Q: What does r2SCAN give for SnGeSe₂ [P2₁/c]?
A: The hole mass (harmonic mean over directions) is 0.363 m_e.

Q: What does HSE06+D3 give for a 2D sheet of SnGeSe₄ [C2/c] (2 layers)?
A: The computed band gap is 0.93 eV.

Q: What does r2SCAN give for the (010) surface of La3RuTe [C2/m] (6.5 Å film)?
A: The mean distance to the nearest neighbour is 2.811 Å, the distance between the film's outermost nuclei is 4.881 Å and the shortest distance between two atoms is 2.249 Å.

Q: What does r2SCAN give for the (101̄0) surface of MgScPd₄Ga₂ [R3̄m] (5.1 Å film)?
A: The work function is 3.95 eV.

Q: What does r2SCAN give for neutral Ti_Mo (8-fold site) in TiMo [Pmmn] (32-atom cell)?
A: The mean outward shift of the defect site's first shell of neighbours is 0.043 Å and the largest shift of a host atom is 0.053 Å.

Q: What does PBEsol give for Ca₆SiGeN₆ [R3]?
A: The electron effective mass is 1.15 m_e.

Task: estimate the rVV10 result for a 2D sheet of GaSBr [Pmn2₁] (2 layers).
Answer: computed band gap 1.82 eV

Q: What does SevenNet-l3i5 (machine-learned potential) give for Cs2ScAgF6 [Fm-3m]?
A: The formation energy is -3.01 eV/atom.

Q: What does PET-MAD-S 1.6 (machine-learned potential) give for neutral V_In (site 1 of 4) in MgY₂In₉ [P4/mmm] (24-atom cell, from the pure elements)?
A: The formation energy is 0.46 eV.

Task: estimate the r2SCAN result for the (110) surface of Y₃Ag₂In [P4/mmm] (7.6 Å film).
Answer: density of states within about 0.2 eV of the Fermi level 1.010 states/eV per atom

Q: What does HSE06 give for RuPtNi₂ [P4/mmm] (remark: doubtful)?
A: The mean Fermi velocity is 5.696 10⁵ m/s.

Q: What does r2SCAN give for Bi_Mg (site 1 of 2) in Mg₃Pb₅S₈ [Amm2] (1 in 6) (remark: doubtful)?
A: The substitution energy is 3.23 eV.

Q: What does r²SCAN+SOC give for neutral V_Rh in Mg₃WRh₄ [I4/mmm] (32-atom cell)?
A: The density of states within about 0.4 eV of the Fermi level is 0.409 states/eV per atom.

Task: estimate the r2SCAN result for Na₂LiPSe₄ [I4̄].
Answer: computed smallest direct gap 1.794 eV

Task: estimate the MACE-MPA-0 (machine-learned potential) result for the (100) surface of GdPd₂Si [Pnma] (11.0 Å film).
Answer: surface energy 1.45 J/m2

Task: estimate the HSE03 result for the (100) surface of Rb₂VF₂Br₄ [I4/mmm] (11.2 Å film).
Answer: computed band gap 1.83 eV

Q: What does r2SCAN give for the (101) surface of Mg₄NiCu [P4/mcc] (4.0 Å film) (remark: doubtful)?
A: The density of states within about 0.2 eV of the Fermi level is 0.504 states/eV per atom.

Task: estimate the SevenNet-0 (machine-learned potential) result for the (11-20) surface of BaCdOS [P63mc] (6.3 Å film).
Answer: surface energy 0.47 J/m2

Q: What does HSE06 give for neutral Cᵢ in HfWRuC [P6̄m2] (32-atom cell, from the pure elements) (remark: doubtful: it includes the strain energy of another functional's geometry)?
A: The formation energy is 0.04 eV.

Q: What does r²SCAN+D4 give for neutral Clᵢ in FrIBrCl [R3m] (32-atom cell, from the pure elements)?
A: The formation energy is 0.85 eV.

Task: estimate the r2SCAN result for Gd_Ba in Ba₂BiTaO₆ [R3̄] (1 in 8).
Answer: computed widest gap near the Fermi level 1.692 eV and computed gap between filled and empty levels 1.182 eV
In experiments on Ba2BiTaO6 (R-3), the band gap is 3.2 eV (film, 40 nm, optical absorption).

Task: estimate the PET-MAD-S 1.6 (machine-learned potential) result for neutral V_Ru (4-fold site) in Lu₄Ru₇Ge₆ [Im3̄m] (34-atom cell, from the pure elements).
Answer: formation energy 1.45 eV

Q: What does SevenNet-l3i5 (machine-learned potential) give for Sr2PbS3 [C2/c]?
A: The formation energy is -1.62 eV/atom.

Q: What does N12 give for the (010) surface of CsRbHOCl [Cm] (10.8 Å film)?
A: The computed band gap is 1.63 eV.

Q: What does r2SCAN give for Pd₂GaS₃ [Cm]?
A: The formation energy is -0.51 eV/atom.

Task: estimate the HSE06 result for a neutral Sn-on-Rh antisite (site 1 of 3) in Sr2Rh4AgSn3 [P-4m2] (30-atom cell, from the pure elements) (remark: doubtful: it includes the strain energy of another functional's geometry).
Answer: formation energy 2.11 eV

Q: What does HISS give for a (100) slab of Ca₂Cu₂Ga (about 8 Å thick, with Cd for the outermost Ca)?
A: The computed band gap is 0.00 eV.

Q: What does r2SCAN give for Cr_Co in L21 TiCo₂Al (1 in 16)?
A: The lattice constant a is 5.824 Å, the mean distance from the doped site to its 8 nearest neighbours is 2.574 Å and the change in volume per atom is 1.298 %.

Q: What does r²SCAN+D3(BJ) give for neutral V_Se (site 5 of 7) in Hf₂Zr₂SSe₇ [P3m1] (48-atom cell) (remark: doubtful: the moment doesn't fit the electron count, so bands are partly filled on this k-mesh)?
A: The computed gap between filled and empty levels is 0.000 eV and the computed widest gap near the Fermi level is 0.203 eV.

Task: estimate the PBEsol result for Cs₂LiFeCl₆ [Fm3̄m] (remark: not the ground state).
Answer: magnetic moment 0.50 μB/atom

Q: What does r²SCAN+D3(BJ) give for zinc gallate spinel?
A: The computed widest gap near the Fermi level is 3.295 eV and the computed gap between filled and empty levels is 3.295 eV.

Task: estimate the r2SCAN result for Al₃GaSe₄TeS [Pm].
Answer: formation energy -0.88 eV/atom